Computed values

ZrSe in Cmcm was studied in rev-vdW-DF2, where its V/N equals 19.8 Å³/atom. rocksalt CaO in #225 was studied in r2SCAN, where its V/N equals 13.9 Å³/atom. As measured, CaO (Fm-3m) has a volume of 13.92 Å³/atom (298 K, diffraction). Ge-III (-1.5% (001) biaxial strain) was studied in PBEsol, where its V/N equals 20.0 Å³/atom. As measured, unstrained Ge (P43212) has a volume of 20.45 Å³/atom (diffraction). Fe₃Ni₅ in #10 was studied in HSE06, where its V/N equals 11.6 Å³/atom. Within r2SCAN, Y3ScCu4Si4 in C2/m is found to have a V/N of 18.0 Å³/atom. AgTeO3 in P21/m was studied in MACE-MPA-0 (machine-learned potential), where its V/N equals 14.6 Å³/atom. Within vdW-DF2, Ag₂CuTaTe₄ in #111 is found to have a V/N of 34.8 Å³/atom. Within r2SCAN, NbW₃ in #131 is found to have a V/N of 16.6 Å³/atom. Within HSE06, Ba₂Mg₃Ge in #166 is found to have a V/N of 30.1 Å³/atom. HfRu₂In in #123 was studied in rSCAN, where its V/N equals 16.5 Å³/atom. BaMgSe₂ in #123 was studied in PBEsol, where its V/N equals 29.2 Å³/atom. Within PET-OMat-S (machine-learned potential), Fe6ZnGe in P4/mmm is found to have a V/N of 12.1 Å³/atom. Ca₂ZnC₃N₆ in #12 (under 16 GPa) was studied in PBEsol, where its V/N equals 10.8 Å³/atom. SnSi₅C₆ in #157 was studied in mBEEF, where its V/N equals 11.1 Å³/atom. Within PET-MAD-S 1.6+D3(BJ) (machine-learned potential), Zr₂PbGeS₆Se₂ in #8 (-0.5% (100) biaxial strain) is found to have a V/N of 23.8 Å³/atom. YScNi₂Al₄ in #38 was studied in PBEsol, where its V/N equals 16.4 Å³/atom. fluorite-type PtIn₂ (+1.2% (111) biaxial strain) was studied in LAK, where its V/N equals 23.5 Å³/atom. When unstrained PtIn2 (Fm-3m) is measured, the volume is 21.48 Å³/atom (diffraction). AlN in #225 was studied in PET-OMat-S (machine-learned potential), where its V/N equals 8.4 Å³/atom. Measurements on AlN (P63mc) find a volume of 10.43 Å³/atom (diffraction). Fe₇Al₂ in #164 (+3.6% (0001) biaxial strain) was studied in MACE-MPA-0 (machine-learned potential), where its V/N equals 12.7 Å³/atom. HfN in #194 was studied in PBEsol (remark: doubtful: two programs disagree under PBEsol), where its V/N equals 11.3 Å³/atom. As measured, HfN (Fm-3m) has a volume of 11.53 Å³/atom (diffraction). Within LDA, Cd₄SSe₂Te in #160 is found to have a V/N of 28.1 Å³/atom. SnGeSeTe in #11 (ε_[010] = +1%, uniaxial) was studied in LDA, where its V/N equals 26.5 Å³/atom. Rb₄KH₅ in #166 was studied in r2SCAN, where its V/N equals 26.1 Å³/atom. Within r2SCAN, AlSiCN in #156 (-1.2% (0001) biaxial strain) is found to have a V/N of 10.2 Å³/atom. Sc₄Au₆LiCu in #107 was studied in HSEsol, where its V/N equals 17.3 Å³/atom. Within r2SCAN+rVV10, Sn2ZrSiO6 in R3 is found to have a V/N of 15.2 Å³/atom. Within PBEsol, CuIn₂ in #166 is found to have a V/N of 20.6 Å³/atom. IrAgCu2 in Pmm2 was studied in r2SCAN, where its V/N equals 13.8 Å³/atom. CdZn₂SeTe₂ in #119 was studied in PBEsol, where its V/N equals 27.9 Å³/atom. VPt2Ni2 in C2/m was studied in PBEsol, where its V/N equals 12.7 Å³/atom. Within PET-MAD-S 1.6+D3(BJ) (machine-learned potential), Zn4SSe2Te in I-42m is found to have a V/N of 22.8 Å³/atom. Within PET-MAD-S 1.6+D3(BJ) (machine-learned potential), RbMg₄Sb₃ in #123 is found to have a V/N of 30.1 Å³/atom.